In the lab, TlLi3 (Fm-3m) shows a volume of 18.55 Å³/atom (diffraction). We ran PET-OMat-S (machine-learned potential) on TlLi3 (Fm-3m, no. 225) and found that its atomic volume is 18.6 Å³/atom.

When Bi2SbTe4 (Imma, no. 74) is calculated with LDA, the electronic density of states near the Fermi level (within about 0.4 eV) is 0.364 states/eV per atom.

When LiPt3Sr2Sb4 (P-4m2, no. 115) is calculated with PBEsol, the electronic density of states near the Fermi level (within about 0.2 eV) is 0.356 states/eV per atom.

When unstrained CdP2 (P43212) is measured, the band gap is 2.02 eV (single crystal, 293 K). When CdP2 (Pna21) (+2% biaxial strain in the (100) plane, other dimensions held) is calculated with HSE12, the theoretical minimum vertical band gap is 2.512 eV.

Experiment gives IrZrSi (Pnma) a band gap of 0 eV (a metal, no gap). When IrZrSi (Pnma, no. 62) is calculated with rSCAN, the theoretical Eg is 0.00 eV.

When Pb2SrTe3 (P-3m1, no. 164) is calculated with r²SCAN, the mh* (harmonic average over directions) is 0.267 m_e, the Voigt–Reuss–Hill shear modulus is 23.58 GPa, the Hill-averaged Young's modulus is 59.01 GPa, the single-crystal elastic constant C11 is 68.77 GPa and the single-crystal elastic constant C12 is 18.88 GPa.

When Nb3Mg2O8 (C2/m, no. 12) is calculated with HSE06 (remark: doubtful: a missing or small moment may come from starting with too little spin, or none), the electronic density of states near the Fermi level (within about 0.4 eV) is 0.119 states/eV per atom.

When SnHg5Ca5Li (Imm2, no. 44) is calculated with MACE-MPA-0 (machine-learned potential), the bulk modulus B is 29 GPa.

We ran r2SCAN-L on antiperovskite SnCa3O (Pm-3m, no. 221) (+1.5% uniaxial strain along [111]) and found that its theoretical minimum vertical band gap is 0.149 eV.

We ran SevenNet-l3i5 (machine-learned potential) on Fe2USi2 (I4/mmm, no. 139) (+0.75% biaxial strain in the (001) plane) and found that its total energy per atom referenced to zero strain is 1.598 meV per atom and its mean in-plane stress σ∥ (positive = tensile) is 2.340 GPa.

We ran r²SCAN on Co3Fe5Ti (Imm2, no. 44) (remark: doubtful) and found that its mass density is 7.798 g/cm3, its mean nearest-neighbour distance is 2.450 angstrom, its unit-cell edge length a is 2.911 angstrom, its b is 8.529 angstrom, its c-axis lattice parameter is 8.644 angstrom and its mean Fe-site bond distance (CN = 12) is 2.613 angstrom.

We ran HSE06 on Ti2MnSe4 (C2/m, no. 12) (spins parallel) and found that its total magnetic moment per atom is 0.43 μB/atom.

We ran r2SCAN+D3(BJ) on Cd2NF (I41/amd) and found that its formation energy is -0.71 eV atom⁻¹.

We ran PBEsol on AuHg2AlS4 (I-42m) and found that its formation energy is -0.38 eV atom⁻¹.

When Cu2Co3Ba (P6/mmm, no. 191) is calculated with PBEsol, the total magnetic moment per atom is 0.66 μB/atom.

In experiments on unstrained YC2 (CaC2 type (C11a), body-centred tetragonal, I4/mmm), the band gap is 0 eV (a metal, no gap). When CaC2-type YC2 (+5.4% shear strain between [100] and [001]) is calculated with HISS, the theoretical Eg is 0.00 eV.

We ran PBEsol on CdMg7O8 (R-3m, no. 166) and found that its conduction-band effective mass is 0.60 m_e.

When MgHf3N (Pm-3m) is calculated with TPSS, the formation energy is -0.69 eV atom⁻¹.

We ran r2SCAN+SOC on Co3Ga (Fm-3m) and found that its total magnetic moment per atom is 1.24 μB/atom.

We ran rev-vdW-DF2 on Pt5S8Se2 (P-3m1, no. 164) and found that its formation energy is -0.45 eV atom⁻¹.

We ran r2SCAN-L on HgPt2Sc (P4/mmm, no. 123) and found that its atomic volume is 17.7 Å³/atom.

When Al4Ni4TbMg4 (I4/mmm, no. 139) is calculated with PBE, the formation energy is -0.29 eV atom⁻¹.

When CoGaInScO6 (R3, no. 146) is calculated with LDA (remark: doubtful), the mh* (harmonic average over directions) is 4.897 m_e.

Experiment gives Ag2CO3 (P21/m) a = 4.852, b = 9.553, c = 3.255 Å (diffraction structure refinement, on the paper's own axes). Experiment gives unstrained Ag2CO3 (monoclinic, P21/m) a density of 6.077 g/cm³ (293 K). When Ag2CO3 (P21/m, no. 11) (+2% uniaxial strain along [001]) is calculated with HSE06, the unit-cell edge length a is 3.387 angstrom, the b is 9.661 angstrom, the c-axis lattice parameter is 5.076 angstrom, the mass density is 5.575 g/cm3, the mean nearest-neighbour distance is 1.589 angstrom and the shortest bond length from Ag to its first coordination sphere is 2.198 angstrom.